DFT results

KAgZn2F6 in P4/mmm was studied in SG4, where its me* equals 0.50 mₑ.
Within LDA, NbRuCoAl in Pmmm is found to have a volume per atom of 13.3 Å³/atom.
Within vdW-DF2, CH8N4O4Se in P-1 is found to have a me* of 0.95 mₑ.
LiAgCuTaTe4 in P222 was studied in r2SCAN, where its volume per atom equals 31.5 Å³/atom.
Within TASK, B2 RhAl is found to have a DOS within ~0.2 eV of EF of 0.254 states/eV per atom and an average Fermi velocity of 6.276 10⁵ m/s.
Within r²SCAN+D3(BJ), AlPSiS in P3m1 is found to have a bulk elastic modulus of 38 GPa.
Within PBEsol, Ga2B3N3P2 in I-4m2 (at 9 GPa) is found to have a volume per atom of 9.6 Å³/atom.
Within PET-OMat-S+D3(BJ) (machine-learned potential), C3H5N9 in P-1 (+2% biaxial strain in the (001) plane) is found to have an E_strained − E_unstrained of 1.141 meV/atom and a mean in-plane normal stress in the tension-positive convention of 0.828 GPa.
HfTaS2Se2 in C2/m was studied in LDA (remark: doubtful: it includes the strain energy of another functional's geometry), where its enthalpy of formation equals -1.22 eV per atom.
Within PET-OMAD-S+D3(BJ) (machine-learned potential), C5H6O2 in P21/c (at 3 GPa) is found to have a volume per atom of 7.2 Å³/atom. As measured, C5H6O2 (P21/c) at ambient pressure has a volume of 9.14 Å³/atom (163 K, diffraction).
Within r2SCAN, hexagonal BaF2 is found to have a unit-cell parameter a of 4.400 Å, a lattice parameter c of 5.989 Å, a D_calc of 5.799 g/cm3, a nearest-neighbor distance averaged over all atoms of 2.676 Å, a shortest Ba–neighbor distance in the first coordination shell of 2.540 Å and a d_max from Ba to its first coordination shell of 2.540 Å. Measurements on BaF2 (Fm-3m) find a density of 4.89 g/cm³ (undoped).
C12H10Cl2HgN2O4 in P-1 was studied in HSE06+D3, where its theoretical band-gap energy equals 3.68 eV.
Within vdW-DF-cx, BiSe2 in R-3m is found to have a DOS within ~0.2 eV of EF of 0.887 states/eV per atom.
Within MACE-MPA-0 (machine-learned potential), Zr2MgN in Cmcm is found to have an enthalpy of formation of -0.87 eV per atom.
Within PBEsol, MgYIr4 in F-43m is found to have a volume per atom of 16.9 Å³/atom.
Ta4VMn5 in P4/mmm (-1% biaxial strain in the (001) plane) was studied in TM, where its theoretical band-gap energy equals 0.00 eV.
Au3Cu7 in C2/m was studied in r2SCAN, where its DOS within ~0.2 eV of EF equals 0.266 states/eV per atom, its Hill-averaged shear modulus GH equals 45.33 GPa, its modulus of elasticity (Hill average) equals 124.3 GPa, its polycrystalline Poisson's ratio ν (Hill average) equals 0.371, its polycrystalline longitudinal elastic wave velocity vl equals 4.139 km/s and its isotropic aggregate VS equals 1.877 km/s.
Within HSE06, KLuS2 in R-3m is found to have a me* of 0.51 mₑ.
Sn5OTe4 in R-3m was studied in r2SCAN, where its DOS within ~0.2 eV of EF equals 0.174 states/eV per atom.
Within r2SCAN, Sr2HfS4 in Pbam is found to have an isotropic aggregate VS of 2.631 km/s and a Debye temperature from elastic wave velocities of 298.2 K.
CrSb2 in Pnn2 was studied in r²SCAN+rVV10, where its volume per atom equals 23.2 Å³/atom. In experiments on CrSb2 (Pnnm), the volume is 22.59 Å³/atom (diffraction).
C4H9N in P21/c (+2.25% shear strain between [100] and [010]) was studied in rVV10 (remark: doubtful: the cell may not be fully relaxed), where its theoretical band-gap energy equals 3.92 eV.
Within MVS, Pb2Hg2SSe3 in P3m1 is found to have an orientationally averaged effective hole mass (harmonic average) of 0.574 mₑ.
Within HSE06, TlVBr6 in F-43m is found to have an absorption edge at α = 10 μm⁻¹ of 1.796 eV, an optical reflectivity at a wavelength of 589 nm of 38.12 %, an extinction coefficient k at 589 nm of 1.979, a refractive index at 193 nm of 1.526 and an extinction coefficient k at 193 nm of 1.318.